{"compound": "VSi5C6", "space_group": "P-4m2", "system": "external pressure of 10 GPa", "method": "GFN1-xTB (tight binding)", "density of states within about 0.4 eV of the Fermi energy [states/eV per atom]": 0.368}
{"compound": "trigonal Se", "space_group": "P3_221", "method": "PBE", "remark": "doubtful: it relaxed to a cell whose proportions differ from the given one's by over 8%", "cell volume per atom [Å^3/atom]": 29.6, "experiment": "volume = 26.10 Å³/atom (diffraction)"}
{"compound": "Ga5AlN6", "space_group": "R3", "system": "-1% uniaxial strain along [0001]", "method": "PBEsol", "cell volume per atom [Å^3/atom]": 11.2}
{"compound": "ordered InSe0.5S0.5", "space_group": "P-3m1", "system": "P3m1 configuration, 0% heteroatomic pairs", "method": "PBE+D3(BJ)", "cell volume per atom [Å^3/atom]": 27.9}
{"compound": "CoPt2Si6", "space_group": "I4/mmm", "system": "shear strain of +6.75% between the [100] and [001] directions", "method": "PBEsol", "mean nearest-neighbour distance [Å]": 2.376, "minimum distance from Co to its nearest neighbors [Å]": 2.315, "longest Co–X distance (X = first-shell neighbor) [Å]": 2.350}
{"compound": "TiSi4C5", "space_group": "R3m", "method": "MACE-MPA-0 (machine-learned potential)", "arithmetic mean of the Voigt and Reuss shear moduli [GPa]": 112.4, "modulus of elasticity (Hill average) [GPa]": 283.3, "C11 [GPa]": 379.2, "C12 [GPa]": 133.2, "C13 [GPa]": 95.04, "C33 [GPa]": 367.6}
{"compound": "ordered Hf0.75Ti0.25Se2", "system": "isolated sheet", "method": "r2SCAN+SOC", "IP [eV]": 5.40}
{"compound": "MgCdSSe", "space_group": "Pmm2", "system": "-3% biaxial strain in the (001) plane, other dimensions held", "method": "PET-OMAD-S (machine-learned potential)", "ΔE vs. the undeformed cell [meV atom⁻¹]": 17.10, "⟨σ_∥⟩ (tension positive) [GPa]": -3.851}
{"compound": "Cs2MnS2", "space_group": "Ibam", "method": "PBE", "remark": "not the ground state", "computed band gap [eV]": 1.22}
{"compound": "HfIr2NiSi4", "space_group": "Pm", "system": "(010)-plane biaxial strain: -1.6%", "method": "PET-MAD-S 1.6 (machine-learned potential)", "cell volume per atom [Å^3/atom]": 14.3}
{"compound": "VSe2", "system": "isolated sheet, uniaxial strain of +1% parallel to the shortest primitive vector, no Poisson relaxation", "method": "PBEsol", "remark": "not the ground state", "ΔE vs. the undeformed cell [meV atom⁻¹]": 0.717, "in-plane uniaxial stress (+ tensile, − compressive) [N/m]": 0.790}
{"compound": "zinc-blende BeO", "system": "+1.6% biaxial strain parallel to (111), zero out-of-plane strain", "method": "GW (G0W0 from PBE)", "computed band gap [eV]": 9.19, "experiment": "unstrained BeO (wurtzite, P63mc): band gap = 10.6 eV"}
{"compound": "pyrite-type PtSb2", "space_group": "Pa-3", "method": "r2SCAN", "density of states within about 0.4 eV of the Fermi energy [states/eV per atom]": 0.138}
{"compound": "GeSe", "system": "isolated sheet", "method": "PBE", "computed band gap [eV]": 1.14}
{"compound": "ordered Si0.25Ge0.75O2", "space_group": "Immm", "system": "(001)-plane biaxial strain: +1.5%", "method": "PBEsol", "longest O–X distance (X = first-shell neighbor) [Å]": 1.918, "relative change in the (001) interplanar spacing [%]": -0.450}
{"compound": "Ga2PSb", "space_group": "P-4m2", "system": "on the lattice of Ga2AsSb", "method": "SevenNet-l3i5 (machine-learned potential)", "bulk elastic modulus [GPa]": 40}
{"compound": "Ag2PbAsI", "space_group": "P3m1", "method": "HSE06@PBE", "computed minimum direct energy gap [eV]": 1.232}
{"compound": "ordered GeAs0.5P0.5", "system": "isolated sheet, under an in-plane biaxial strain of +3%", "method": "PBE", "mean nearest-neighbour distance [Å]": 2.440, "thickness between the outermost atoms [Å]": 4.921, "minimum distance from As to its nearest neighbors [Å]": 2.493, "longest As–X distance (X = first-shell neighbor) [Å]": 2.540}
{"compound": "BaFe4Sb12", "space_group": "Im-3", "method": "PBE", "computed band gap [eV]": 0.00, "experiment": "band gap = 0 eV (filled skutterudite, a metal, no gap)"}
{"compound": "simple cubic Sb", "system": "external pressure of 3 GPa", "method": "PBEsol", "cell volume per atom [Å^3/atom]": 27.5, "experiment": "Sb (Pm-3m) at ambient pressure: volume = 31.55 Å³/atom (diffraction)"}
{"compound": "BaLuO2I", "space_group": "Cmcm", "system": "on the lattice of BaBiO2I", "method": "SevenNet-0 (machine-learned potential)", "remark": "without LO-TO splitting", "top zone-centre optical mode [cm-1]": 573}
{"compound": "cotunnite (PbCl2)", "space_group": "Pnma", "system": "(010)-plane biaxial strain: +2.25%", "method": "PBE", "computed band gap [eV]": 3.76, "experiment": "unstrained PbCl2 (orthorhombic, Pnma): band gap = 4.88 eV (298 K)"}
{"compound": "HgCo5O6", "space_group": "P3m1", "system": "external pressure of 8 GPa", "method": "vdW-DF-C09", "density of states within about 0.4 eV of the Fermi energy [states/eV per atom]": 1.075, "near-E_F spin polarization [%]": -23.98, "maximum site-projected spin moment [Bohr magnetons]": 2.091}
{"compound": "GeBi2Te4", "system": "isolated sheet, under an in-plane biaxial strain of +3%", "method": "PBE", "CBM depth below vacuum [eV]": 4.57}
{"compound": "Ca2ScTaO6", "space_group": "Pmm2", "method": "PBE", "enthalpy of formation [eV per atom]": -3.09}
{"compound": "In2TeSe", "space_group": "Cm", "system": "-0.8% uniaxial strain along [100]", "method": "MACE-MPA-0+D3(BJ) (machine-learned potential)", "ΔE vs. the undeformed cell [meV atom⁻¹]": 0.298, "uniaxial normal stress (compression negative) [GPa]": -0.363}
{"compound": "TaNb5N6", "space_group": "P-62m", "system": "(0001)-plane biaxial strain: +0.8%", "method": "revPBE", "density of states within about 0.4 eV of the Fermi energy [states/eV per atom]": 0.216, "ΔE vs. the undeformed cell [meV atom⁻¹]": 3.004, "⟨σ_∥⟩ (tension positive) [GPa]": 5.285}
{"compound": "NbW2Mo2", "space_group": "Fmm2", "system": "(001)-plane biaxial strain: +0.75%", "method": "MACE-MPA-0 (machine-learned potential)", "cell volume per atom [Å^3/atom]": 16.4}
{"compound": "gamma-HMnO2", "system": "external pressure of 16 GPa", "method": "PBE+U", "hole conductivity effective mass (directional harmonic mean) [m0]": 2.476, "maximum site-projected spin moment [Bohr magnetons]": 3.774}
{"compound": "ZrN", "space_group": "P63/mmc", "method": "r2SCAN", "a-axis lattice constant [Å]": 3.187, "cell length c [Å]": 5.488, "crystallographic density D_x [g/cm3]": 7.240, "mean nearest-neighbour distance [Å]": 2.295, "experiment": "ZrN (cubic, Fm-3m): density = 7.32 g/cm³ (293 K)"}
{"compound": "ZrTi2N3", "space_group": "I4/mmm", "system": "(001)-plane biaxial strain: -1%", "method": "PBEsol", "a-axis lattice constant [Å]": 3.047, "cell length c [Å]": 13.06, "crystallographic density D_x [g/cm3]": 6.271, "mean nearest-neighbour distance [Å]": 2.084, "minimum distance from Zr to its nearest neighbors [Å]": 2.155, "longest Zr–X distance (X = first-shell neighbor) [Å]": 2.220}
{"compound": "InSe", "system": "isolated sheet, +2.4% in-plane uniaxial strain perpendicular to the shortest lattice vector", "method": "r2SCAN", "computed minimum direct energy gap [eV]": 1.746}